1. InAlPSb in Pmm2, orthorhombic, uniaxially strained by -1.2% along [001]: PET-OMat-S (machine-learned potential) average volume per atom 28 Å³ per atom
2. PbBi4Te7 in P-3m1: PBE+D3(BJ) average volume per atom 34 Å³ per atom
3. Sm2V17C3 in R-3m, rhombohedral: PBE average volume per atom 14 Å³ per atom
4. Hf2W2AlC3 in P-3m1, trigonal: r²SCAN average volume per atom 13 Å³ per atom
5. zinc-blende silicon carbide, +1% equibiaxial strain in (001): PET-OMat-S (machine-learned potential) average volume per atom 11 Å³ per atom; vs expt.: unstrained SiC (F-43m): volume 10.35 Å³/atom (diffraction)
6. zinc metasilicate in C2/m, monoclinic, -0.8% equibiaxial strain in (010): PBE average volume per atom 10 Å³ per atom; vs expt.: unstrained ZnSiO3 (C2/c): volume 11.05 Å³/atom (diffraction)
7. Li2InAlTe4 in I-4, tetragonal: PBE average volume per atom 32 Å³ per atom
8. Hf2WMoN4 in C2/m, monoclinic, under 3 GPa pressure: PET-OMAD-S (machine-learned potential) average volume per atom 11 Å³ per atom
9. cobalt antimony sulfide in P2_13, cubic, -0.8% equibiaxial strain in (001): MACE-MPA-0+D3(BJ) (machine-learned potential) average volume per atom 16 Å³ per atom; vs expt.: unstrained CoSbS (Pmn21): volume 17.15 Å³/atom (diffraction)
10. CdZn3S2Se2 in Cmm2, orthorhombic, +1.6% equibiaxial strain in (100): Stillinger-Weber (force field) average volume per atom 23 Å³ per atom
11. NaLiTa2S6 in R3, rhombohedral: PBE average volume per atom 21 Å³ per atom
12. In2Ga2P3Bi in Cm, monoclinic: PBEsol average volume per atom 25 Å³ per atom
13. stannite copper cadmium tin sulfide in I-42m, tetragonal: PBE+D3 average volume per atom 21 Å³ per atom
14. ordered InP0.5As0.5 in P3m1, trigonal: GFN1-xTB (tight binding) average volume per atom 27 Å³ per atom
15. B2 ScRu in Pm-3m: TPSS average volume per atom 16 Å³ per atom; vs expt.: volume 16.43 Å³/atom (diffraction)
16. ordered CoGe0.25Si0.75 in R3, rhombohedral, under 4.5 GPa pressure: GFN1-xTB (tight binding) average volume per atom 11 Å³ per atom